Calculated properties

According to MACE-MPA-0 (machine-learned potential), RbSn4P3O12 (F-43c) has a G_Hill of 13.91 GPa, a modulus of elasticity (Hill average) of 34.09 GPa, a maximum phonon frequency at Γ (simulation cell) of 975.5 cm⁻¹, a Poisson's ratio from the Hill-averaged bulk and shear moduli of 0.226, a polycrystalline longitudinal elastic wave velocity v_l of 3.285 km s⁻¹ and a shear sound speed (polycrystalline) of 1.955 km s⁻¹.
At the PET-MAD-S 1.6 (machine-learned potential) level, Ge8SnSi (Cm) shows a G_Hill of 36.49 GPa, a modulus of elasticity (Hill average) of 91.25 GPa, a maximum phonon frequency at Γ (simulation cell) of 372.6 cm⁻¹, an excess enthalpy over a mechanical mixture of Imm2 Ge4Si and Imm2 Ge4Sn of 6.161 meV per atom, a Poisson's ratio from the Hill-averaged bulk and shear moduli of 0.250 and a Vickers hardness (empirical model) of 5.510 GPa.
At the EAM (force field) level, TaFe3 (Fm-3m) shows a G_Hill of 71.19 GPa, a modulus of elasticity (Hill average) of 192.7 GPa, a maximum phonon frequency at Γ (simulation cell) of 277.9 cm⁻¹, an enthalpy of mixing ΔH_mix with respect to pure Im-3m tantalum and Im-3m iron of -283.0 meV per atom, a Poisson's ratio from the Hill-averaged bulk and shear moduli of 0.353 and a polycrystalline longitudinal elastic wave velocity v_l of 5.120 km s⁻¹.
At the SevenNet-0 (machine-learned potential) level, Hf2Ti5N7 (C2/m) shows a G_Hill of 118.5 GPa, a modulus of elasticity (Hill average) of 311.0 GPa and a Poisson's ratio from the Hill-averaged bulk and shear moduli of 0.312.
According to GFN1-xTB (tight binding), GaAl5As5P (Pmm2) has a G_Hill of 30.13 GPa, a modulus of elasticity (Hill average) of 78.49 GPa, a maximum phonon frequency at Γ (simulation cell) of 413.8 cm⁻¹, an excess enthalpy over a mechanical mixture of Pmm2 GaAl5As6 and Pmm2 GaAl5P6 of -11.68 meV per atom, a Poisson's ratio from the Hill-averaged bulk and shear moduli of 0.302 and a Vickers hardness (empirical model) of 4.550 GPa.
At the PET-MAD-S 1.6 (machine-learned potential) level, Mo4IrPt3 (Pmm2) shows a G_Hill of 141.2 GPa and a modulus of elasticity (Hill average) of 356.7 GPa.
According to MACE-MPA-0 (machine-learned potential), NaGaSiGeO6 (C2) has a G_Hill of 53.65 GPa, a modulus of elasticity (Hill average) of 136.8 GPa, a maximum phonon frequency at Γ (simulation cell) of 954.6 cm⁻¹, an excess enthalpy over a mechanical mixture of C2/c NaGaSi2O6 and C2/c NaGaGe2O6 of 2.888 meV per atom, a Poisson's ratio from the Hill-averaged bulk and shear moduli of 0.275 and a polycrystalline longitudinal elastic wave velocity v_l of 6.424 km s⁻¹.
According to SevenNet-l3i5 (machine-learned potential), Ba2CaPbO (P4/mmm) has a G_Hill of 17.41 GPa, a modulus of elasticity (Hill average) of 44.96 GPa and a maximum phonon frequency at Γ (simulation cell) of 175.5 cm⁻¹.
According to EAM (force field), NiPt3Pd2Au2 (Fmm2) has a G_Hill of 49.74 GPa, a modulus of elasticity (Hill average) of 138.6 GPa, a maximum phonon frequency at Γ (simulation cell) of 208.4 cm⁻¹ and an excess enthalpy over a mechanical mixture of Pmm2 Pt2PdAu and Pmm2 Ni2PdAu of -16.32 meV per atom.
According to PBE, MgZn2HgSe4 (Pmm2) has a G_Hill of 19.84 GPa, a modulus of elasticity (Hill average) of 52.53 GPa, a maximum phonon frequency at Γ (simulation cell) of 292.7 cm⁻¹, a Poisson's ratio from the Hill-averaged bulk and shear moduli of 0.324, a polycrystalline longitudinal elastic wave velocity v_l of 3.775 km s⁻¹ and a shear sound speed (polycrystalline) of 1.926 km s⁻¹.
At the SevenNet-0 (machine-learned potential) level, In3PAsSb (Imm2) shows a G_Hill of 14.84 GPa, a modulus of elasticity (Hill average) of 39.88 GPa, a Poisson's ratio from the Hill-averaged bulk and shear moduli of 0.344, a Vickers hardness (empirical model) of 2.241 GPa, a polycrystalline longitudinal elastic wave velocity v_l of 3.470 km s⁻¹ and a shear sound speed (polycrystalline) of 1.693 km s⁻¹.
According to GFN1-xTB (tight binding), Si3Ge5 (P-43m) has a G_Hill of 37.32 GPa, a modulus of elasticity (Hill average) of 95.84 GPa, an enthalpy of mixing ΔH_mix with respect to pure Fd-3m silicon and Fd-3m germanium of -46.22 meV per atom, a Poisson's ratio from the Hill-averaged bulk and shear moduli of 0.284, a Vickers hardness (empirical model) of 5.636 GPa and a polycrystalline longitudinal elastic wave velocity v_l of 5.585 km s⁻¹.
At the PBEsol level, K6MnCl8 (Fm-3m) shows a G_Hill of 9.73 GPa, a modulus of elasticity (Hill average) of 24.70 GPa, a c11 of 37.59 GPa, a c12 of 7.91 GPa, a c44 of 7.29 GPa and a maximum phonon frequency at Γ (simulation cell) of 200.8 cm⁻¹.
According to PET-OMAD-S (machine-learned potential), Pb4CdTe5 (I4/m) has a G_Hill of 19.57 GPa, a modulus of elasticity (Hill average) of 50.81 GPa, a c11 of 90.37 GPa, a c12 of 30.07 GPa, a c13 of 7.32 GPa and a c33 of 107.7 GPa.
According to PET-MAD-S 1.6+D3(BJ) (machine-learned potential), BaSrCa4F12 (C2/m) has a G_Hill of 33.31 GPa, a modulus of elasticity (Hill average) of 87.73 GPa, a maximum phonon frequency at Γ (simulation cell) of 369.1 cm⁻¹ and an excess enthalpy over a mechanical mixture of Immm BaCa2F6 and Immm SrCa2F6 of 2.181 meV per atom.
According to PET-OMat-S (machine-learned potential), Sr3Ca5In2Bi2 (Fmm2) has a G_Hill of 12.19 GPa, a modulus of elasticity (Hill average) of 31.52 GPa, a maximum phonon frequency at Γ (simulation cell) of 194.4 cm⁻¹, an excess enthalpy over a mechanical mixture of P4mm Ca4InBi and P4mm Sr4InBi of -16.87 meV per atom, a Poisson's ratio from the Hill-averaged bulk and shear moduli of 0.292 and a polycrystalline longitudinal elastic wave velocity v_l of 3.158 km s⁻¹.
According to PET-OMat-S+D3(BJ) (machine-learned potential), In6Ga6S6Te5Se (P31m) has a G_Hill of 13.07 GPa, a modulus of elasticity (Hill average) of 33.66 GPa, a maximum phonon frequency at Γ (simulation cell) of 296.6 cm⁻¹ and an excess enthalpy over a mechanical mixture of P-6m2 InGaSSe and P-6m2 InGaSTe of -0.028 meV per atom.
At the SevenNet-l3i5 (machine-learned potential) level, GaAlP2 (P-4m2) shows a G_Hill of 40.49 GPa, a modulus of elasticity (Hill average) of 104.0 GPa, a c11 of 143.4 GPa, a c12 of 34.49 GPa, a c13 of 63.54 GPa and a c33 of 114.8 GPa.
At the PBEsol level, InGa5As6 (Pm) shows a G_Hill of 39.01 GPa and a modulus of elasticity (Hill average) of 97.79 GPa.
At the PBE level, Ga3AlPSb3 (Cm) (remark: doubtful) shows a G_Hill of 30.65 GPa, a modulus of elasticity (Hill average) of 76.27 GPa, a Poisson's ratio from the Hill-averaged bulk and shear moduli of 0.244 and a Vickers hardness (empirical model) of 4.628 GPa.
At the SevenNet-l3i5+D3(BJ) (machine-learned potential) level, BaSrZrTiO6 (F-43m) shows a G_Hill of 89.95 GPa, a modulus of elasticity (Hill average) of 228.1 GPa, a maximum phonon frequency at Γ (simulation cell) of 809.4 cm⁻¹, a Poisson's ratio from the Hill-averaged bulk and shear moduli of 0.268, a polycrystalline longitudinal elastic wave velocity v_l of 7.104 km s⁻¹ and a shear sound speed (polycrystalline) of 4.000 km s⁻¹.
According to PET-MAD-S 1.6 (machine-learned potential), TiNbCN (P4/mmm) has a G_Hill of 163.0 GPa, a modulus of elasticity (Hill average) of 402.5 GPa, a c11 of 451.0 GPa, a c12 of 193.1 GPa, a c13 of 100.1 GPa and a c33 of 586.7 GPa. Experimentally, TiNbCN (alloy, Fm-3m) has a Young's modulus of 460 GPa (sound velocity).
At the SevenNet-0 (machine-learned potential) level, rock-salt yttrium monosulfide shows a G_Hill of 28.39 GPa, a modulus of elasticity (Hill average) of 77.27 GPa, a c11 of 192.6 GPa, a c12 of 42.68 GPa and a c44 of 12.78 GPa. Experiment gives YS (Fm-3m) a shear modulus of 48.9 GPa (from the elastic constants, on a single crystal), a Young's modulus of 125.5 GPa (single crystal, isotropic average of ultrasonic single-crystal elastic constants), a C11 of 250 GPa, a C12 of 20 GPa and a C44 of 30 GPa.
According to PET-OMat-S (machine-learned potential), Ba2SbVO6 (Pm) (remark: doubtful: it relaxed to a cell whose proportions differ from the given one's by over 8%) has a G_Hill of 23.99 GPa, a modulus of elasticity (Hill average) of 63.96 GPa, a Poisson's ratio from the Hill-averaged bulk and shear moduli of 0.333, a polycrystalline longitudinal elastic wave velocity v_l of 4.417 km s⁻¹, a shear sound speed (polycrystalline) of 2.211 km s⁻¹ and a Debye temperature from elastic constants of 279.8 K.